Calculated properties

According to GGA-PBE, Ca3Cr4Ga4 [I-43m] has a mean atomic volume of 20.8 Å3/atom.
According to GGA-PBE, RbO3Br [R3m] has a mean atomic volume of 19.7 Å3/atom.
According to GGA-PBE, rhombohedral Al2B2GaN5 [#160] (-3.6% uniaxial strain along [0001]) has a mean atomic volume of 8.8 Å3/atom.
According to MACE-MPA-0 (machine-learned potential), monoclinic Hf3MoN6Ti2 [#6] (-2.4% biaxial strain in the (010) plane) has a mean atomic volume of 10.5 Å3/atom.
At the SevenNet-l3i5 (machine-learned potential) level, monoclinic CuF4Na2 [#14] (+2% uniaxial strain along [010]) shows a mean atomic volume of 12.9 Å3/atom. Experiment gives unstrained CuF4Na2 (P21/c) a volume of 12.26 Å³/atom (diffraction).
At the GGA-PBE level, cubic O8WZn6 [#225] (at 6 GPa) shows a mean atomic volume of 10.9 Å3/atom.
According to LDA, SrCa2F6 [I4/mmm] (+2% biaxial strain in the (001) plane) has a mean atomic volume of 13.7 Å3/atom.
According to MACE-MPA-0 (machine-learned potential), delta3-molybdenum mononitride (+2% biaxial strain in the (0001) plane) has a mean atomic volume of 10.2 Å3/atom. Experimentally, unstrained MoN (P63mc) has a volume of 10.01 Å³/atom (diffraction).
At the GGA-PBEsol level, tetragonal CdSb (cadmium antimonide) [#123] shows a mean atomic volume of 26.7 Å3/atom. As measured, CdSb (Pbca) has a volume of 28.46 Å³/atom (diffraction).
According to GGA-PBE, CuPt-type In0.5Al0.5P has a mean atomic volume of 23.5 Å3/atom.
According to PET-OMAD-S (machine-learned potential), monoclinic Ge3SiSn2 [#8] (+1% uniaxial strain along [010]) has a mean atomic volume of 26.0 Å3/atom.
According to GGA-PBEsol, monoclinic ordered Ge0.25Si0.75O2 [#12] (-1% biaxial strain in the (100) plane) has a mean atomic volume of 8.2 Å3/atom.
According to PBE+D3, trigonal In2S6Zn3 [#156] (+2.4% biaxial strain in the (0001) plane) has a mean atomic volume of 21.9 Å3/atom. In the lab, unstrained In2S6Zn3 (P3m1) shows a volume of 22.29 Å³/atom (diffraction).
At the GGA-PBE level, trigonal C4Si3Ti [#156] (-0.8% biaxial strain in the (0001) plane) shows a mean atomic volume of 11.0 Å3/atom.
According to CHGNet 0.3.0 (machine-learned potential), Ba2MnVO6 [Pmm2] (-1.5% biaxial strain in the (001) plane) has a mean atomic volume of 13.4 Å3/atom.
According to PET-OMat-S (machine-learned potential), high quartz (silica) (+3% biaxial strain in the (0001) plane) has a mean atomic volume of 14.3 Å3/atom. Experiment gives unstrained SiO2 (P6222) a volume of 13.23 Å³/atom (diffraction).